Simulation summary

| formula | space group | case | experimental value | method | remark | result |
|---|---|---|---|---|---|---|
| andalusite-type Al2GeO5 | - | - | - | r²SCAN | - | STH level depth 2.70 eV; self-trapping energy E_ST of a hole 1.081 eV |
| trigonal CaAg2S2 | P-3m1 | - | - | r²SCAN | - | ion-clamped dielectric constant (r²SCAN) 6.46 |
| orthorhombic Sr3Ni2In3 | Cmcm | no spin | - | r²SCAN | - | cell volume per atom 26.9 Å^3/atom |
| cubic TiNb2Mo | Fm-3m | - | - | r²SCAN | - | shear modulus 40 GPa; Young's modulus of elasticity 111 GPa |
| tetragonal MnNi4Zn3 | P4/mmm | - | - | r²SCAN | - | ρ_calc 8.61 g/cc; formation energy with respect to competing phases 17 meV per atom; atomization energy per atom 3.53 eV per atom; electronic DOS g(E_F) 0.34 per eV per atom |
| rhombohedral SiAsTe3 | R-3 | - | - | r2SCAN+rVV10 | - | shear modulus 16 GPa; Young's modulus of elasticity 41 GPa |
| trigonal CsRb2Sb2Cl9 | P-3m1 | - | - | r2SCAN+rVV10 | - | compression modulus 17 GPa |
| orthorhombic HfZr2N4 | Cmcm | - | - | r2SCAN+rVV10 | - | magnetic moment 0.00 μB per atom |
| MoGe2 | P6222 | (10-11) surface | - | r²SCAN | - | electron work function 4.71 eV |
| triclinic Ba16Al31AsO64 | P1 | - | - | r²SCAN | - | E_form -3.27 eV per atom |
| monoclinic Au8(AsO4)7(PO4) | C2 | - | - | r²SCAN | - | theoretical dE_g/d ln V -1.20 eV; pressure coefficient of the energy gap (dE_g/dp) 57.1 meV per GPa |
| AgInSeS | I212121 | - | - | r2SCAN+rVV10 | - | magnetic moment 0.00 μB per atom |
| Y5ScN6 | C2/m | - | - | r2SCAN+rVV10 | - | shear modulus 134 GPa; Young's modulus of elasticity 321 GPa |
| monoclinic Ag2ZnGeTeS3(0 1 0) surface | Cm | - | - | r2SCAN+rVV10 | - | surface energy γ 0.53 J m⁻² |
| orthorhombic MnAlF5 | Cmcm | - | volume 12.03 Å³/atom (diffraction) | r2SCAN+U | - | cell volume per atom 12.1 Å^3/atom |
| orthorhombic Ag2GeTe2Se(0 1 0) surface | Imm2 | - | - | RPBE | relaxed again to a volume 10% larger than its try's | E_ads(H) from RPBE 0.35 eV; E_ads of OOH (RPBE) 4.387 eV; difference in adsorption energy (H minus OOH) calculated with the RPBE functional -4.03 eV |
| tetragonal Dy2Mn3Si5 | P4/mnc | - | - | r²SCAN | - | cell volume per atom 15.4 Å^3/atom |
| orthorhombic MnRhBi3 | Cmmm | - | - | r2SCAN+rVV10 | - | magnetic moment 0.00 μB per atom |
| tetragonal W5Ge3(3 2 1) surface | I4/mcm | - | - | r²SCAN | - | surface energy γ 1.70 J m⁻² |
| pyrochlore Nd2Sn2O7 | - | - | - | r2SCAN0 | - | ρ_calc 7.22 g/cc; formation energy with respect to competing phases -126 meV per atom |
| cubic MgCd3Se4 | P-43m | - | - | HSE06+D3 | - | theoretical smallest direct band-gap energy E_g,dir 2.12 eV; theoretical electronic band gap E_g with SOC included 1.98 eV; ρ_calc 5.20 g/cc; formation energy with respect to competing phases 25 meV per atom |
| triclinic Ag4Hg3Sn2Se9 | P1 | - | - | HSE06+D3 | - | E_form -0.26 eV per atom |
| rhombohedral Fe3In2 | R-3m | - | - | r²SCAN | - | E_form 0.12 eV per atom |
| monoclinic Sr2SiSe4 | P2_1/c | - | - | r2SCAN+rVV10 | - | shear modulus 18 GPa; Young's modulus of elasticity 46 GPa |
| AlAsO3 | Pnma | - | - | HSE | - | theoretical band gap 4.86 eV |
| hexagonal Hf3Nb2Ga3(10-10) surface | P6_3/mcm | - | - | r²SCAN | - | surface energy γ 2.11 J m⁻² |
| cubic Y4RhAg | F-43m | - | - | r2SCAN+rVV10 | - | E_form -0.44 eV per atom |
| 4H-SiC | P63mc | Rh on Si's site | - | r2SCAN, against HSE06's band edges | - | donor depth below E_c 1.38 eV; E_A − E_V 2.33 eV |
| monoclinic Au6CdZn3 | P2_1/m | - | - | r²SCAN | - | E_form -0.19 eV per atom |
| tetragonal GaOsO4 | I4_1md | - | - | r²SCAN | - | cell volume per atom 10.5 Å^3/atom |
| rhombohedral Bi2Te3 | R-3m | - | - | r2SCAN+D4 | - | surface V_Te formation energy 1.65 eV |
| orthorhombic YNiSn | Pnma | - | - | r²SCAN | - | magnetic moment 0.00 μB per atom |